At the DFT-HSE06 level, Sn-site In (In_Sn) (site 2 of 4) in Au5GaSn4 (P1) (sublattice concentration 1/12) shows a density of states within about 0.4 eV of the Fermi level of 0.336 states/eV per atom.
At the DFT-PBEsol level, the (11-20) surface of ZnAl4As4Se (R3m) (6.0 Å film) shows an electron affinity of 4.99 eV.
At the DFT-PBEsol level, Pb3SSe2 (C2/c) shows a theoretical gap between filled and empty levels of 0.168 eV.
At the DFT-r2SCAN level, a neutral interstitial Cu atom (Cu_i) in AgF6Fr2 (Fm-3m) (36-atom supercell, referenced to the pure elements) (remark: doubtful: the cells may be in different spin or electronic states, so their differences needn't come from the stated change) shows a formation energy of -7.36 eV.
At the DFT-PBEsol level, a NTi3Zn(10-10) slab (P63/mmc) (9.8 Å thick) shows a work function of 4.35 eV.
According to DFT-PBEsol, AsAuTe (P21/c) has a volume of 25.6 Å³/atom.
At the DFT (LDA) level, a Ge2Mn(1 0 0) slab (I4/mcm) (11.7 Å thick) shows a density of states within about 0.2 eV of the Fermi level of 0.738 states/eV per atom, a spin polarisation near the Fermi level of -8.59 % and a largest spin moment on one atom of 2.908 μB.
According to DFT-HSE06, Ca2B2SiO7 (P-421m) has a volume of 10.1 Å³/atom. Measurements on it find a volume of 10.19 Å³/atom (diffraction).
At the DFT-r2SCAN level, Al-site Zn (Zn_Al) in Al3Cu2Y (P6/mmm) (sublattice concentration 1/18) shows a lattice constant a of 5.304 Å, a lattice constant c of 4.034 Å, a mean distance from the doped site to its 8 nearest neighbours of 2.574 Å and a change in volume per atom of -0.316 %.
According to PET-OMat-S (machine-learned potential), a neutral Cu-on-In antisite (Cu_In) (10-fold site) in CuIn2 (I41/acd) (In-rich limit, 24-atom supercell) has a formation energy of 0.84 eV.
At the r2SCAN+SOC level, Ge-site Si (Si_Ge) (site 1 of 2) in Ge5La8Sn (I-4) (sublattice concentration 1/10) shows a density of states within about 0.4 eV of the Fermi level of 0.401 states/eV per atom.
According to r2SCAN+D4, the (100) surface of Ag8Al (I4/mmm) (4.3 Å film) (remark: doubtful) has a work function of 4.15 eV.
According to DFT-HSE06, Ga-site In (In_Ga) (site 1 of 3) in Al4AsGa3P6 (Cm) (sublattice concentration 1/9) has a theoretical widest gap near the Fermi level of 2.192 eV and a theoretical gap between filled and empty levels of 2.192 eV.
At the DFT-PBEsol level, a neutral vacant P site (Va_P) (7-fold site) in AuMgP (P3m1) (24-atom supercell, referenced to the pure elements) shows a formation energy of 1.66 eV.
At the DFT-r2SCAN level, an AuBaO2(11-20) slab (R-3m) (10.4 Å thick) shows a surface energy of 0.42 J/m2.
At the DFT-r2SCAN level, a neutral Sn interstitial (Sn_i) in Hf5Sn3 (P63/mcm) (simulation box of 32 atoms) shows a largest shift of a host atom of 0.243 Å.
At the vdW-DF2 level, α-PbCl2-type manganese(II) fluoride (remark: not the ground state; doubtful: it includes the strain energy of another functional's geometry) shows a formation energy of -2.54 eV/atom. Measurements on MnF2 (P42/mnm) find a formation enthalpy of -795 kJ/mol, or -2.747 eV/atom (single crystal, 298 K).
According to DFT-HSE06, a neutral vacant Mg site (Va_Mg) (site 1 of 2) in CdMg2O4Zn (P4/mmm) (32-atom supercell, referenced to the pure elements) (remark: doubtful: it includes the strain energy of another functional's geometry) has a formation energy of 8.71 eV.
According to DFT-r2SCAN, La-site Ti (Ti_La) in pyrochlore lanthanum zirconate (sublattice concentration 1/8) has a net spin moment of the cell of 1 μB and a largest spin moment on one atom of 0.673 μB.
According to r2SCAN+SOC, a neutral Ca interstitial (Ca_i) in AlAuCaSr (Amm2) (simulation box of 24 atoms) has a density of states within about 0.4 eV of the Fermi level of 0.553 states/eV per atom.
According to DFT-r2SCAN, As2In6P5Zn (C2) (two solute atoms near each other) has a lattice constant a of 5.895 Å, a lattice constant b of 41.39 Å, a lattice constant c of 5.869 Å and a shortest distance between the two Zn atoms of 3.943 Å.
At the DFT-PBEsol level, the (100) surface of SrCo2N2 (I4/mcm) (9.0 Å film) shows a work function of 3.54 eV.
According to DFT-HSE06, Ag5Al7Cu2 (P-6m2) has a bulk modulus of 98 GPa.
According to DFT-HSE06, Ba3Mg2O14Si4Sr (Cm) has a volume of 14.9 Å³/atom.